Computed values

YScIn2N4 (R-3m) was studied in DFT-LDA, where its calculated direct gap Eg,dir equals 1.252 eV.
GdNi9Si2 (I41/amd) was studied in PBE+U, where its calculated Eg sampled on the k-grid (possibly larger than the full-zone gap, set to 0 when less than 0.1 eV) equals 0.00 eV.
Within GGA-PBE, LaCl3 (Fm-3m) is found to have a calculated VBM–CBM gap of 2.44 eV. Experiment gives LaCl3 (P63/m) a band gap of 7.0 eV.
Within r²SCAN, RuFeAl2 (P4/mmm) (P = 2 GPa) (remark: doubtful) is found to have a net magnetic moment μ of 0.47 μB per atom.
Within GGA-PBE, Cs2AgAsBr6 (Fm-3m) is found to have a volume of 34.2 Å³/atom.
Within PET-OMat-S (machine-learned potential), Ta3NbC4 (Cmmm) is found to have a G_VRH of 174.2 GPa, a Young's modulus E in the Hill approximation of 440.2 GPa, a Poisson's ratio (Voigt–Reuss–Hill average) of 0.263, a longitudinal wave speed cL in a polycrystal of 6.563 km s⁻¹, a polycrystalline shear wave velocity of 3.721 km s⁻¹ and a θD from the mean sound velocity of 549.3 K.
Within GGA-PBEsol, Ga4N2PAs (Pm) (+1.6% biaxial strain in the (010) plane) is found to have a volume of 16.4 Å³/atom.
GeSi5 (Imm2) (+3.6% shear strain between [100] and [001]) was studied in GGA-PBE, where its calculated VBM–CBM gap equals 0.35 eV.
Within r²SCAN, PdPtGeSi (Pm) (remark: doubtful: it includes the strain energy of another functional's geometry) is found to have an E_form of -0.54 eV atom⁻¹.
Hf2TiGeO8 (Cm) was studied in PBEsol+U, where its calculated direct gap Eg,dir equals 3.252 eV.
Within r²SCAN, YSc2InN4 (Pmm2) (under biaxial strain of -2% in the (001) plane) is found to have a volume of 12.2 Å³/atom.
Hf2Zr2C3N (R-3m) (under biaxial strain of -2.4% in the (0001) plane) was studied in GGA-PBEsol, where its strain perpendicular to the (0001) plane equals 1.381 %.